Relaxed structures from a DFT study of Sn on Sb's site in GaSb (F-43m)

They can include metastable forms, forms that only their symmetry keeps from distorting, and reference structures, such as a clean host or a free molecule. Many lattices were held, and may come from another functional.

A supercell with the defect (32 Ga, 31 Sb and 1 Sn atoms, charge -1), relaxed in r2SCAN:
64
Lattice="0 12.2716 0 -12.2716 0 0 0 0 12.2716" pbc="T T T"
Ga -12.239 0.034 0.034
Ga -6.147 0 0
Ga -9.239 3.034 0.034
Ga -3.057 3.067 0
Ga -6.136 6.136 0.008
Ga 0 6.125 0
Ga -9.204 9.214 0
Ga -3.069 9.203 0.008
Sn -10.738 1.535 1.532
Sb -4.601 1.534 1.534
Sb -7.672 4.599 1.518
Sb -1.531 4.601 1.548
Sb -10.736 7.669 1.534
Sb -4.602 7.67 1.534
Sb -7.672 10.741 1.549
Sb -1.531 10.74 1.519
Ga -9.24 0.034 3.033
Ga -12.239 3.033 3.033
Ga -3.057 0 3.069
Ga -6.147 3.067 3.068
Ga -9.204 6.124 3.069
Ga -3.07 6.136 3.061
Ga -6.136 9.204 3.061
Ga 0 9.212 3.068
Sb -7.672 1.518 4.598
Sb -1.532 1.551 4.6
Sb -10.752 4.599 4.599
Sb -4.601 4.601 4.6
Sb -7.671 7.671 4.6
Sb -1.532 7.669 4.6
Sb -10.722 10.74 4.598
Sb -4.602 10.74 4.6
Ga -6.136 0.006 6.136
Ga 0 0 6.125
Ga -9.204 3.067 6.125
Ga -3.07 3.061 6.138
Ga -12.264 6.135 6.137
Ga -6.138 6.133 6.134
Ga -9.211 9.203 6.137
Ga -3.066 9.205 6.133
Sb -10.736 1.534 7.669
Sb -4.602 1.534 7.669
Sb -7.671 4.601 7.67
Sb -1.532 4.601 7.669
Sb -10.737 7.67 7.669
Sb -4.601 7.67 7.67
Sb -7.671 10.74 7.669
Sb -1.532 10.74 7.669
Ga -9.204 -0.001 9.215
Ga -3.07 0.006 9.202
Ga -6.136 3.061 9.204
Ga 0 3.066 9.214
Ga -9.212 6.136 9.203
Ga -3.066 6.133 9.207
Ga -12.265 9.203 9.204
Ga -6.138 9.205 9.207
Sb -1.531 1.518 10.738
Sb -7.671 1.551 10.74
Sb -10.722 4.599 10.738
Sb -4.602 4.601 10.739
Sb -7.671 7.669 10.739
Sb -1.532 7.671 10.739
Sb -10.753 10.74 10.74
Sb -4.601 10.74 10.739

A supercell with the defect (108 Ga, 107 Sb and 1 Sn atoms, charge -1), relaxed in r2SCAN:
216
Lattice="0 18.4074 0 -18.4074 0 0 0 0 18.4074" pbc="T T T"
Ga -18.374 0.034 0.029
Ga -12.288 -0.001 -0.001
Ga -6.13 0.002 0.001
Ga -15.375 3.034 0.034
Ga -9.209 3.065 0.003
Ga -12.272 6.135 0.01
Ga -6.135 6.135 -0.001
Ga -0.003 6.12 -0.002
Ga -15.342 9.198 0.002
Ga -9.203 9.205 0.002
Ga -3.067 9.204 -0.002
Ga -18.405 12.276 0.001
Ga -6.137 12.271 0.002
Ga -9.204 15.341 -0.001
Ga -3.068 15.339 0.009
Ga -15.339 15.353 -0.001
Sn -16.879 1.532 1.536
Sb -10.748 1.533 1.535
Sb -4.593 1.533 1.534
Sb -13.81 4.598 1.52
Sb -7.67 4.6 1.534
Sb -16.874 7.658 1.534
Sb -10.735 7.672 1.535
Sb -4.609 7.677 1.534
Sb -13.807 10.736 1.534
Sb -7.67 10.738 1.534
Sb -1.533 10.737 1.534
Sb -16.873 13.811 1.535
Sb -10.733 13.799 1.533
Sb -4.605 13.802 1.534
Sb -7.67 16.874 1.534
Sb -1.53 16.875 1.517
Sb -1.537 4.602 1.55
Sb -13.808 16.873 1.55
Ga -15.371 0.035 3.032
Ga -18.374 3.04 3.033
Ga -9.208 0.003 3.065
Ga -3.049 0 3.068
Ga -12.288 3.069 3.07
Ga -6.13 3.066 3.065
Ga -15.339 6.12 3.071
Ga -9.204 6.134 3.068
Ga -3.072 6.141 3.059
Ga -18.404 9.199 3.065
Ga -12.272 9.202 3.069
Ga -6.139 9.207 3.068
Ga -15.34 12.276 3.066
Ga -9.201 12.27 3.067
Ga -3.065 12.274 3.068
Ga -12.269 15.338 3.057
Ga -6.133 15.342 3.068
Ga 0.001 15.355 3.067
Sb -13.808 1.517 4.602
Sb -7.67 1.534 4.601
Sb -1.532 1.553 4.6
Sb -16.891 4.601 4.604
Sb -10.74 4.599 4.6
Sb -4.6 4.602 4.602
Sb -13.808 7.667 4.601
Sb -7.67 7.669 4.602
Sb -1.534 7.667 4.602
Sb -16.873 10.737 4.601
Sb -10.738 10.738 4.602
Sb -4.601 10.738 4.602
Sb -13.805 13.808 4.602
Sb -7.669 13.806 4.602
Sb -1.531 13.808 4.599
Sb -16.857 16.876 4.598
Sb -10.74 16.873 4.602
Sb -4.598 16.876 4.599
Ga -12.27 0.009 6.136
Ga -6.133 0 6.134
Ga 0 0 6.118
Ga -15.338 3.069 6.121
Ga -9.203 3.069 6.134
Ga -3.068 3.06 6.136
Ga -18.398 6.14 6.139
Ga -12.272 6.135 6.134
Ga -6.133 6.134 6.133
Ga -15.337 9.204 6.135
Ga -9.204 9.203 6.135
Ga -3.065 9.203 6.133
Ga -12.273 12.274 6.133
Ga -6.134 12.273 6.134
Ga 0 12.273 6.133
Ga -15.348 15.34 6.135
Ga -9.204 15.343 6.133
Ga -3.066 15.342 6.134
Sb -16.873 1.532 7.662
Sb -10.734 1.534 7.673
Sb -4.605 1.535 7.674
Sb -13.808 4.599 7.668
Sb -7.669 4.602 7.67
Sb -1.533 4.602 7.668
Sb -16.873 7.676 7.677
Sb -10.738 7.669 7.67
Sb -4.601 7.669 7.669
Sb -13.805 10.739 7.67
Sb -7.669 10.737 7.669
Sb -1.534 10.738 7.669
Sb -16.873 13.802 7.673
Sb -10.738 13.806 7.669
Sb -4.601 13.806 7.669
Sb -13.805 16.873 7.667
Sb -7.67 16.874 7.669
Sb -1.531 16.876 7.667
Ga -15.341 0.002 9.199
Ga -9.202 0.002 9.204
Ga -3.066 0 9.201
Ga -18.404 3.066 9.198
Ga -12.273 3.069 9.203
Ga -6.137 3.067 9.205
Ga -15.338 6.135 9.203
Ga -9.204 6.135 9.203
Ga -3.065 6.134 9.201
Ga -12.272 9.204 9.203
Ga -6.134 9.203 9.202
Ga 0 9.207 9.206
Ga -15.341 12.271 9.205
Ga -9.204 12.273 9.202
Ga -3.066 12.273 9.202
Ga -12.273 15.342 9.201
Ga -6.134 15.341 9.202
Ga 0 15.342 9.201
Sb -13.807 1.533 10.739
Sb -7.671 1.534 10.738
Sb -1.533 1.534 10.738
Sb -16.873 4.6 10.738
Sb -10.738 4.601 10.739
Sb -4.602 4.602 10.737
Sb -13.806 7.669 10.739
Sb -7.67 7.669 10.738
Sb -1.534 7.669 10.738
Sb -16.873 10.738 10.738
Sb -10.738 10.737 10.738
Sb -4.601 10.737 10.738
Sb -13.805 13.806 10.737
Sb -7.669 13.806 10.738
Sb -1.534 13.806 10.738
Sb -16.873 16.874 10.738
Sb -10.738 16.873 10.737
Sb -4.601 16.873 10.738
Ga -18.404 0.003 12.276
Ga -12.272 -0.001 12.272
Ga -6.138 0 12.268
Ga -15.342 3.065 12.277
Ga -9.203 3.066 12.271
Ga -3.067 3.069 12.271
Ga -12.274 6.133 12.273
Ga -6.135 6.135 12.272
Ga 0 6.134 12.272
Ga -15.341 9.205 12.27
Ga -9.204 9.203 12.272
Ga -3.067 9.203 12.272
Ga -12.272 12.273 12.272
Ga -6.134 12.273 12.272
Ga 0.001 12.27 12.269
Ga -15.338 15.341 12.272
Ga -9.204 15.341 12.271
Ga -3.065 15.343 12.272
Sb -16.874 1.534 13.816
Sb -10.735 1.533 13.803
Sb -4.609 1.535 13.8
Sb -13.807 4.601 13.809
Sb -7.671 4.602 13.806
Sb -1.533 4.599 13.808
Sb -16.874 7.672 13.803
Sb -10.739 7.668 13.807
Sb -4.602 7.669 13.806
Sb -13.805 10.736 13.806
Sb -7.67 10.737 13.806
Sb -1.534 10.738 13.806
Sb -16.872 13.798 13.801
Sb -10.738 13.806 13.806
Sb -4.601 13.806 13.806
Sb -13.808 16.875 13.809
Sb -7.67 16.873 13.806
Sb -1.534 16.873 13.808
Ga -9.204 -0.001 15.341
Ga -3.072 0.009 15.335
Ga -12.272 3.059 15.339
Ga -6.136 3.07 15.34
Ga -15.349 6.136 15.339
Ga -9.206 6.133 15.342
Ga -3.067 6.135 15.34
Ga -12.274 9.201 15.342
Ga -6.135 9.204 15.341
Ga -0.001 9.203 15.34
Ga -15.337 12.271 15.341
Ga -9.204 12.273 15.34
Ga -3.065 12.274 15.341
Ga -18.397 15.337 15.336
Ga -12.272 15.341 15.34
Ga -6.133 15.342 15.341
Ga -15.339 -0.002 15.356
Ga -0.003 3.069 15.355
Sb -13.81 1.55 16.877
Sb -7.67 1.533 16.875
Sb -1.536 1.517 16.873
Sb -16.86 4.599 16.876
Sb -10.741 4.601 16.875
Sb -4.6 4.6 16.876
Sb -13.806 7.666 16.874
Sb -7.671 7.669 16.874
Sb -1.533 7.667 16.876
Sb -16.873 10.736 16.875
Sb -10.738 10.736 16.873
Sb -4.602 10.739 16.874
Sb -13.808 13.807 16.876
Sb -7.669 13.805 16.874
Sb -1.534 13.808 16.874
Sb -16.89 16.872 16.876
Sb -10.741 16.875 16.877
Sb -4.599 16.873 16.874
Ga -3.053 3.069 18.405
Ga -12.273 12.271 18.405

A supercell with the defect (32 Ga, 31 Sb and 1 Sn atoms, charge -1), relaxed in HSE06 with r2SCAN's correction to the forces for the k-mesh:
64
Lattice="0 12.2056 0 -12.2056 0 0 0 0 12.2056" pbc="T T T"
Ga -12.176 0.027 0.03
Ga -6.113 0.001 -0.001
Ga -9.184 3.022 0.028
Ga -3.042 3.05 -0.001
Ga -6.101 6.104 0.007
Ga -0.001 6.093 0
Ga -9.154 9.163 0
Ga -3.053 9.154 0.008
Sn -10.679 1.526 1.526
Sb -4.577 1.526 1.526
Sb -7.628 4.577 1.51
Sb -1.525 4.576 1.539
Sb -10.679 7.628 1.526
Sb -4.577 7.629 1.526
Sb -7.628 10.68 1.538
Sb -1.525 10.68 1.514
Ga -9.184 0.027 3.022
Ga -12.177 3.022 3.023
Ga -3.053 6.103 3.044
Ga -6.102 9.153 3.044
Ga -3.042 0 3.053
Ga -6.114 3.051 3.051
Ga -9.153 6.093 3.051
Ga -0.001 9.163 3.052
Sb -7.629 1.51 4.576
Sb -1.526 1.541 4.578
Sb -10.692 4.577 4.576
Sb -4.577 4.576 4.575
Sb -7.63 7.63 4.575
Sb -1.524 7.627 4.576
Sb -10.668 10.68 4.577
Sb -4.578 10.681 4.576
Ga -6.102 0.007 6.104
Ga -0.001 0.001 6.093
Ga -3.053 3.046 6.105
Ga -9.154 3.05 6.093
Ga -12.198 6.103 6.104
Ga -6.105 6.101 6.101
Ga -9.162 9.153 6.104
Ga -3.049 9.156 6.1
Sb -10.68 1.526 7.628
Sb -4.577 1.526 7.628
Sb -7.63 4.576 7.629
Sb -1.524 4.576 7.628
Sb -10.68 7.629 7.628
Sb -4.577 7.629 7.628
Sb -7.63 10.682 7.627
Sb -1.524 10.681 7.629
Ga -9.154 0 9.164
Ga -3.053 0.006 9.153
Ga -6.101 3.045 9.153
Ga -0.001 3.05 9.165
Ga -9.162 6.103 9.153
Ga -3.049 6.101 9.157
Ga -12.199 9.153 9.153
Ga -6.105 9.156 9.157
Sb -7.628 1.541 10.679
Sb -1.525 1.509 10.68
Sb -10.667 4.577 10.68
Sb -4.577 4.576 10.681
Sb -7.63 7.627 10.681
Sb -1.524 7.63 10.681
Sb -10.692 10.68 10.68
Sb -4.576 10.682 10.681

A supercell with the defect (32 Ga, 31 Sb and 1 Sn atoms, charge -1), relaxed in PBEsol with r2SCAN's correction to the forces for the k-mesh:
64
Lattice="0 12.2541 0 -12.2541 0 0 0 0 12.2541" pbc="T T T"
Ga -12.219 0.034 0.034
Ga -6.139 -0.001 -0.001
Ga -9.224 3.03 0.034
Ga -3.054 3.061 0
Ga -6.126 6.128 0.007
Ga -0.002 6.115 0.001
Ga -9.192 9.199 0
Ga -3.064 9.19 0.007
Sn -10.722 1.532 1.531
Sb -4.597 1.531 1.532
Sb -7.661 4.594 1.516
Sb -1.531 4.592 1.547
Sb -10.722 7.658 1.532
Sb -4.595 7.66 1.531
Sb -7.663 10.725 1.547
Sb -1.528 10.726 1.515
Ga -9.225 0.034 3.029
Ga -12.22 3.029 3.029
Ga -3.053 0 3.063
Ga -6.139 3.063 3.064
Ga -9.19 6.116 3.065
Ga -3.065 6.128 3.057
Ga -6.127 9.19 3.056
Ga 0 9.201 3.063
Sb -7.661 1.515 4.593
Sb -1.529 1.55 4.592
Sb -10.737 4.592 4.593
Sb -4.594 4.594 4.594
Sb -7.66 7.661 4.594
Sb -1.529 7.658 4.593
Sb -10.706 10.726 4.592
Sb -4.595 10.724 4.593
Ga -6.125 0.006 6.128
Ga 0 0.001 6.115
Ga -9.191 3.062 6.117
Ga -3.065 3.057 6.128
Ga -12.247 6.128 6.128
Ga -6.13 6.125 6.125
Ga -9.198 9.19 6.128
Ga -3.061 9.192 6.124
Sb -10.722 1.531 7.66
Sb -4.594 1.532 7.658
Sb -7.66 4.594 7.659
Sb -1.529 4.594 7.658
Sb -10.722 7.659 7.658
Sb -4.595 7.659 7.659
Sb -7.66 10.724 7.658
Sb -1.529 10.725 7.658
Ga -9.191 -0.001 9.202
Ga -3.065 0.006 9.189
Ga -6.126 3.057 9.189
Ga -0.001 3.063 9.202
Ga -9.198 6.127 9.19
Ga -3.061 6.125 9.193
Ga -12.248 9.19 9.189
Ga -6.13 9.192 9.193
Sb -7.661 1.549 10.724
Sb -1.529 1.514 10.725
Sb -10.707 4.593 10.725
Sb -4.595 4.594 10.724
Sb -7.66 7.658 10.724
Sb -1.53 7.66 10.724
Sb -10.738 10.724 10.725
Sb -4.594 10.724 10.724
